Simulation summary

According to LDA, Fe3Co4 [R-3m] (+2.4% uniaxial strain along [11-20]) has a DOS within ~0.2 eV of EF of 1.624 states/eV per atom, a strain-induced change in total energy of 8.743 meV per atom and a uniaxial stress σ (positive in tension) of 11.77 GPa. At the GFN1-xTB (tight binding) level, InGa2Al2P5 [Imm2] (-3.6% biaxial strain in the (010) plane, other dimensions held) shows a strain-induced change in total energy of 33.91 meV per atom and a mean in-plane stress (negative in compression) of -7.219 GPa. At the r2SCAN level, Ca6P3Br2Cl [P31m] shows a formation enthalpy of -1.8 eV per atom. At the rigid-ion Morse (force field) level, sillimanite (Al2SiO5) [Pnma] (-3% biaxial strain in the (100) plane) shows a strain-induced change in total energy of 19.17 meV per atom and a mean in-plane stress (negative in compression) of -10.44 GPa. At the PBEsol level, a nanosheet of Mo2SeS3 shows an electron band mass of 0.52 m_0. At the SevenNet-l3i5 (machine-learned potential) level, PbPtCl6 [R-3m] (remark: doubtful: it relaxed to a cell whose proportions differ from the given one's by over 8%) shows a C44 of 5.72 GPa, a ν (Hill average) of 0.328, a longitudinal wave velocity of the polycrystalline aggregate of 2.402 km s⁻¹, a speed of sound (shear waves, polycrystal) of 1.216 km s⁻¹ and a Debye temperature (elastic) of 128.1 K. At the PBE level, PbSnSSe [P4/mmm] (remark: without LO-TO splitting) shows a top zone-centre optical mode of 98 cm⁻¹. At the SevenNet-0 (machine-learned potential) level, Co2Cu [I4/mmm] shows a minimum optical phonon frequency ω_min at the Γ point (imaginary modes negative) of 122.0 cm⁻¹. At the revPBE level, Ga3AsP2 [P3m1] shows a formation enthalpy of -0.4 eV per atom. At the r2SCAN level, K3Sb2Cl9 [P321] (biaxially strained by -1.5% in the (0001) plane) shows an out-of-plane strain ε⊥ for the (0001) orientation of 1.064 %. According to PBEsol, BaFe2HfO6 [R3] (-2.4% biaxial strain in the (0001) plane) has a length of lattice vector a of 5.286 Å, a lattice parameter c of 14.56 Å, a ρ of 7.402 g/cm^3, a mean nearest-neighbour distance of 2.010 Å, a minimum first-shell distance around Ba of 2.574 Å and a maximum first-shell Ba–neighbour separation r_max of 2.779 Å. According to PBEsol, Pb2TiSnO6 [P4mm] has a volume of 13 Å^3/atom. Experimentally, Ni (Fm-3m) has a volume of 10.94 Å³/atom (diffraction). At the LDA level, Ni [Fm-3m] (no spin) shows a volume of 10 Å^3/atom. At the r2SCAN+D3(BJ) level, Ga4TeSe3 [P3m1] (+1% [0001] uniaxial strain) shows a calculated minimum direct band gap of 0.940 eV. According to PBEsol, Al2Ni [Fm-3m] (in the Al2Cu lattice) has a net magnetic moment μ of 0.0 μB per atom. According to LDA, InAl2Sb3 [P3m1] (at 1.5 GPa) has an electron band mass of 0.05 m_0. At the SevenNet-l3i5 (machine-learned potential) level, LiMn3Fe2O8 [R3m] (at 3 GPa) shows a volume of 11 Å^3/atom. According to PBE+SOC, Ga2AsBr [R3m] (ε_biax = +1% in the (0001) plane, all other strains zero) has a calculated minimum direct band gap of 1.086 eV. According to MACE-MPA-0+D3(BJ) (machine-learned potential), CaBi2SnO6 [R-3] (biaxially strained by -1.5% in the (0001) plane) has a strain-induced change in total energy of 4.848 meV per atom and a mean in-plane stress (negative in compression) of -3.493 GPa. According to PBEsol, MnCoTe2 [Pmma] has a formation enthalpy of -0.1 eV per atom. According to GFN1-xTB (tight binding), SnSi9 [I-4m2] (remark: doubtful) has an electron band mass of 0.45 m_0. At the PBE level, ZrSn3S7Se [P3m1] shows a calculated energy gap of 0.3 eV. According to PBE, barium monoferrite (BaFe2S4) [I4/m] (+2% uniaxial strain along [100]) has a net magnetic moment μ of 0.0 μB per atom. At the PBE level, HfGeSi4N8 [F-43m] shows a volume of 10 Å^3/atom.